First-principles data

Sr<sub>2</sub>SiS<sub>4</sub> in #11 by hybrid DFT (HSE06) => calculated band-gap energy 3.97 eV; vs experimental value: band gap = 4.35 eV (monoclinic P21/m, powder, diffuse reflectance)
SmAcAl in #62 by DFT (r2SCAN) (remark: 4f levels left out) => calculated band-gap energy 0.00 eV
Pb<sub>2</sub>MgCdO<sub>6</sub> in #146 by DFT (r2SCAN) => calculated band-gap energy 0.85 eV
Cs5AuP2 in R-3m by r2SCAN+rVV10 => calculated band-gap energy 0.88 eV
CsCuF<sub>3</sub> in #140 by hybrid DFT (HSE06) => calculated band-gap energy 4.94 eV
Sr4Ta2O9 in P321 by hybrid DFT (HSE06) => calculated band-gap energy 5.50 eV; vs experimental value: Sr4Ta2O9 (cubic): band gap = 4.81 eV (powder)
Gd2FeCoI in P63/mmc by DFT (r2SCAN) => calculated band-gap energy 0.00 eV
CsRb<sub>2</sub>KS<sub>4</sub> in #156 by r2SCAN+rVV10 => calculated band-gap energy 1.82 eV
aluminium orthophosphate (AlPO<sub>4</sub>) in #82 by DD-r2SCANH => calculated band-gap energy 11.15 eV; vs experimental value: AlPO4 (phase not stated): optical gap = 8.1 eV
Er<sub>2</sub>O<sub>2</sub>(SO<sub>4</sub>) in #121 by DFT (r2SCAN) (remark: 4f levels left out) => calculated band-gap energy 6.02 eV
K2P3 in Fmmm by GW (G0W0@r2SCAN) => calculated band-gap energy 1.97 eV
HgSnF8 in C2/m by optB86b-vdW => calculated band-gap energy 1.70 eV
PbLuAuSe3 in C2/m by hybrid DFT (HSE06) => calculated band-gap energy 1.78 eV
neodymium sesquioxide (Nd<sub>2</sub>O<sub>3</sub>) in #59 by DFT (r2SCAN) (remark: 4f levels left out) => calculated band-gap energy 4.38 eV; vs experimental value: Nd2O3 (P-3m1): band gap = 4.4 eV (optical measurement)
Li4AgBiS4 in R-3m by r2SCAN+rVV10 => calculated band-gap energy 1.07 eV
KLu2PS2 in R-3m by hybrid DFT (HSE06) => calculated band-gap energy 1.43 eV
NaV<sub>2</sub>HSe<sub>2</sub> in #38 by r2SCAN+rVV10 => calculated band-gap energy 0.26 eV
Ti<sub>2</sub>CSb in #194 by DFT (r2SCAN) => calculated band-gap energy 0.00 eV
magnesium aluminium hydride (MgAl<sub>2</sub>H<sub>8</sub>) in #5 by vdW-DF-cx => calculated band-gap energy 2.50 eV
Ti<sub>5</sub>Co<sub>8</sub>Be<sub>3</sub> in #221 by hybrid DFT (HSE06) => calculated band-gap energy 0.00 eV
Ba<sub>2</sub>ZrTiO<sub>6</sub> in #123 by r2SCANh => calculated band-gap energy 3.07 eV; vs experimental value: Ba2ZrTiO6 (alloy, Pm-3m): band gap = 3.3 eV (diffuse reflectance)
TlLaTiO4 in P4/nmm by hybrid DFT (HSE06) => calculated band-gap energy 3.21 eV
LaSeS in #14 by DFT (r2SCAN) => calculated band-gap energy 0.10 eV
Lu<sub>3</sub>O<sub>4</sub>Cl in #63 by hybrid DFT (HSE06) => calculated band-gap energy 5.56 eV